Task: estimate the r²SCAN result for CaMg3Au (space group P21/m).
Answer: calculated energy band gap 0.00 eV

Task: estimate the r²SCAN result for TiNbRh2 (space group P4/mmm).
Answer: imaginary part of the interband dielectric function at 3 eV 23 and imaginary part of the interband dielectric function at 5 eV 14

Q: What does r²SCAN give for B2 TiPt (space group Pm-3m)?
A: The atomic volume is 15.8 Å³/atom.
As measured, it has a volume of 16.26 Å³/atom (diffraction).

Task: estimate the r²SCAN shifted to the HSE06 gap result for BaCu8Mg2V6O26 (space group Pm).
Answer: direct absorption edge (α = 1 μm⁻¹) 3.25 eV, calculated optical absorption onset relative to Eg 0.23 eV, direct absorption edge (α = 10 μm⁻¹) 3.60 eV, optical absorption coefficient for vertical transitions at a wavelength of 589 nm 0.00 per μm and ideal solar cell efficiency for a 0.5 μm thick absorber with direct absorption only 2.8 %

Task: estimate the r²SCAN+rVV10 result for Ag2GaSnTe4 (space group Fmm2).
Answer: calculated fundamental gap including spin–orbit effects 0.00 eV

Task: estimate the HSE result for Na3MoCl6 (space group P-31c).
Answer: calculated energy band gap 3.78 eV

Q: What does r²SCAN give for TlNi2Se2 (space group I4/mmm)?
A: The L* is 67, the a* is -10, the b* value is 1 and the colour coordinate C* (CIELAB) is 10.

Task: estimate the r²SCAN result for CaCrGe3 (space group P63/mmc).
Answer: volume scaling exponent of the magnetic moment 1.55 and K 68.7 GPa